Calculations on ordered Ga₀.₁₂₅Al₀.₈₇₅As₀.₅Sb₀.₅ in Cm, monoclinic with r2SCAN meta-GGA yield an enthalpy of formation of -0.39 eV atom⁻¹. Calculations on ordered In₀.₅Ga₀.₅P₀.₅Sb₀.₅ in P3m1, trigonal with DFT (PBE) yield a unit-cell edge length a of 4.274 Å and a c-axis lattice parameter of 7.169 Å. Calculations on the (110) face of Na₂ClF in P4/mmm, tetragonal (8.0 Å thick film) with DFT (PBEsol) yield an ionisation energy of 6.57 eV. With optB88-vdW, we obtain for the (11-20) face of KLuF₄ (potassium lutetium tetrafluoride) in R-3m, rhombohedral (3.9 Å thick film) an ionisation energy of 7.45 eV. With DFT (PBE), we obtain for a neutral Si-on-Ge antisite (site 4 of 5) in SnGe5Si2 in R3m (32-atom cell) a mean outward relaxation of the nearest neighbours around the defect of -0.040 Å and a displacement d_max of the most displaced host atom of 0.045 Å. Calculations on a 2D sheet of rhombohedral tungsten disulfide (1L) with PBE+D3(BJ) yield an ionisation energy of 5.69 eV. Experiment gives WS2 (R3m) an ionisation energy of 5.74 eV (film, 1 layer). Calculations on the (110) surface of RuCoSi2 in P4/mmm (6.2 Å film) with DFT (PBE) yield a mean nearest-neighbour (NN) spacing of 2.399 Å, a height difference between the highest and lowest nuclei in the film of 4.189 Å and a shortest interatomic distance of 2.296 Å. Calculations on the (11-20) face of ferroelectric lithium tantalate (5.1 Å thick film) with DFT (PBE) yield a computed lowest direct bandgap of 3.955 eV. When bulk LiTaO3 (R3c) is measured, the smallest direct gap is 4.9 eV (298 K). Calculations on a 2D sheet of Bi₂Te₂S in R3m, rhombohedral (number of layers: 2) with DFT (PBEsol) (remark: doubtful) yield an electron affinity χ of 4.22 eV. With PET-OMat-S (machine-learned potential), we obtain for B substituting for Al in Sc2AlN3 in Cmc21 (1 in 6) a substitution energy E_sub of 1.83 eV. With rVV10, we obtain for a sheet of SiP in C2/m (3 layers) a computed bandgap energy of 1.15 eV. Measurements on bulk SiP (Cmc21) find a band gap of 1.71 eV. With RPBE, we obtain for the Ni(Cu)⁰ defect in Ni₂CuAl₃ in Cmmm, orthorhombic (supercell size: 24 atoms, reference: pure elements) (remark: doubtful: it includes the strain energy of another functional's geometry) an energy of formation of -0.94 eV.